According to PBE, LiMg$_{2}$Pt [Fm$\bar{3}$m, No. 225] (under biaxial strain of -1% in the (001) plane) has a V/N of 16.6 Å³ per atom. At the PBE level, LiAgC$_{12}$ [P6/mmm, No. 191] (remark: without LO-TO splitting) shows a top zone-centre optical mode of 1441 cm^-1. According to PBE, a sheet of SnBiSbTe$_{4}$ has a CBM depth below vacuum of 4.24 eV. At the PBE+D3(BJ) level, Bi$_{2}$Pd [I4/mmm, No. 139] (-3.6% axial strain in the [110] direction) shows a length of lattice vector a of 3.339 Å, a unit-cell edge length c of 12.87 Å, a ρ of 12.15 g/cm^3, a mean nearest-neighbour distance of 2.918 Å, a minimum distance from Bi to its nearest neighbors of 2.918 Å and a maximum distance from Bi to its first-shell neighbors of 3.014 Å. Measurements on unstrained Bi2Pd (β, I4/mmm) find a density of 11.87 g/cm³ (X-ray density). Measurements on unstrained Bi2Pd (body-centred tetragonal beta phase, I4/mmm) find a = 3.362, c = 12.983 Å. According to r²SCAN, ThRh$_{2}$ [P6$_{3}$/mmc, No. 194] (at a pressure of 1.5 GPa) has a V/N of 18.7 Å³ per atom. Experiment gives ThRh2 (P63/mmc) at ambient pressure a volume of 18.09 Å³/atom (diffraction). At the SevenNet-0 (machine-learned potential) level, TiSiO4 [Cmmm] shows a V/N of 9.3 Å³ per atom. At the LDA level, spinel magnesium scandium sulfide (initial space group Fd-3m) shows a structural energy difference relative to the I41/amd form of 0.150 meV/atom. According to MACE-MPA-0 (machine-learned potential), ordered Sn$_{0.5}$Si$_{0.5}$C [P3m1, No. 156] has an elastic stiffness coefficient c$_{44}$ of 12.13 GPa, an isotropic Poisson ratio (VRH) of 0.434, a longitudinal wave velocity of the polycrystalline aggregate of 5.249 km/s, a transverse wave speed c$_{T}$ in a polycrystalline solid of 1.793 km/s and a Debye temperature derived from elastic moduli of 250.7 K. According to rSCAN, HfTiO4 [Pmmm] (+0.75% uniaxial strain along [010]) has a calculated direct gap E$_{g}$,dir of 2.261 eV. At the PBE+D3(BJ) level, SnPtS4 [P2/m] (remark: doubtful) shows an ε(0) of 17.2. At the PBEsol level, ordered GaP$_{0.5}$As$_{0.5}$ [Cm, No. 8] (+1.6% axial strain in the [001] direction) shows a directionally averaged hole effective mass (harmonic mean) of 0.166 m_e, an E$_{strained}$ − E$_{unstrained}$ of 1.682 meV/atom and a tension-positive uniaxial stress of 1.681 GPa. According to revPBE+D3(BJ), ordered In$_{0.2}$Ga$_{0.8}$P [I$\bar{4}$m2, No. 119] has an electron band mass of 0.15 m_e. According to HSEsol, a sheet of manganese phosphorus trisulfide (remark: not the ground state) has a calculated band gap of 1.86 eV. At the SevenNet-l3i5 (machine-learned potential) level, Pb$_{3}$ZrTi$_{2}$O$_{9}$ [P4/mmm, No. 123] (remark: without LO-TO splitting) shows a top zone-centre optical mode of 709 cm^-1. At the MS2 level, ordered AlP$_{0.125}$As$_{0.875}$ [Pm, No. 6] shows a directionally averaged hole effective mass (harmonic mean) of 0.290 m_e. At the PBEsol level, ordered Ta$_{0.5}$Nb$_{0.5}$WSi$_{4}$ [Cmmm, No. 65] (50% unlike-species pairs, Cmmm ordering) shows a ΔE$_{f}$ of -0.49 eV per atom. At the PBE level, rutile TiO2 [P42/mnm] shows a V/N of 10.7 Å³ per atom. As measured, it has a volume of 10.40 Å³/atom (diffraction). At the PBE+D3 level, SiSb$_{2}$ [Pa$\bar{3}$, No. 205] (remark: without LO-TO splitting) shows a top zone-centre optical mode of 243 cm^-1. At the HSE06@PBE level, SrAl$_{6}$ZrO$_{12}$ [C2, No. 5] (under biaxial strain of -2% in the (100) plane) shows a calculated direct gap E$_{g}$,dir of 5.727 eV. According to PBE+D3, AlB$_{3}$N$_{4}$ [Imm2, No. 44] (at a pressure of 2 GPa) has an electron band mass of 0.54 m_e. According to PET-OMat-S (machine-learned potential), ordered Li$_{2}$Zr$_{0.5}$Ti$_{0.5}$SiO$_{5}$ [P4mm, No. 99] (under biaxial strain of -2.4% in the (001) plane) has an E$_{strained}$ − E$_{unstrained}$ of 7.619 meV/atom and a mean biaxial stress (tension positive) of -4.851 GPa. According to PBEsol, GeSi$_{5}$ [P2/m, No. 10] has a lowest zone-centre optic mode frequency (negative when imaginary) of 78.07 cm^-1. At the PBE+D3(BJ) level, hexagonal Sb2Te [P-3m1] (-0.5% biaxial strain in the (0001) plane) shows a V/N of 30.6 Å³ per atom. At the PBE level, Mn2SSe [P-6m2] (at 10 GPa) shows a mean magnitude of the group velocity on the Fermi surface of 2.452 10⁵ m/s and a largest single-site spin moment (m$_{max}$) of 2.489 Bohr magnetons.